First-principles data

Task: estimate the DFT (PBE) result for AuTlMn3O8 (Cm).
Answer: density of states within about 0.4 eV of the Fermi energy 0.232 states/eV per atom, degree of spin polarisation around E_F 0.66 % and largest atomic spin magnetic moment 2.355 Bohr magnetons

Q: What does DFT-LDA give for MnFe2Ni9 (Cmmm) (+1.6% biaxial strain in the (001) plane)?
A: The density of states within about 0.4 eV of the Fermi energy is 0.875 states/eV per atom, the degree of spin polarisation around E_F is -31.88 % and the largest atomic spin magnetic moment is 3.071 Bohr magnetons.

Q: What does AM05 give for monoclinic FeZn13 (C2/m, #12) (under biaxial strain of +1% in the (001) plane)?
A: The density of states within about 0.4 eV of the Fermi energy is 0.279 states/eV per atom.

Task: estimate the DFT (PBEsol) result for orthorhombic FeGe2 (Fmmm, #69) (under biaxial strain of -2% in the (001) plane).
Answer: density of states within about 0.4 eV of the Fermi energy 0.531 states/eV per atom, largest atomic spin magnetic moment 1.144 Bohr magnetons and half-trace of the in-plane stress tensor (compression negative) -6.784 GPa
Experimentally, unstrained FeGe2 (I4/mcm) has an ordered moment of 1.2 μB (for Fe).

Task: estimate the DFT (PBE) result for tetragonal HfZr2NbO8 (P-4m2, #115) (4 GPa) (remark: doubtful).
Answer: density of states within about 0.4 eV of the Fermi energy 0.251 states/eV per atom

Q: What does DFT (PBEsol) give for monoclinic Si5GeSb8 (Pm, #6) (+3% axial strain along [100] at fixed cross-section) (remark: doubtful)?
A: The density of states within about 0.4 eV of the Fermi energy is 0.314 states/eV per atom.

Q: What does DFT (PBEsol) give for tetragonal Pb2Cd3ZnSe6 (P4/mmm, #123) (1 GPa)?
A: The density of states within about 0.4 eV of the Fermi energy is 0.193 states/eV per atom.

Q: What does DFT (PBE) give for ZrN (P63/mmc) (started as wurtzite)?
A: The density of states within about 0.4 eV of the Fermi energy is 0.417 states/eV per atom.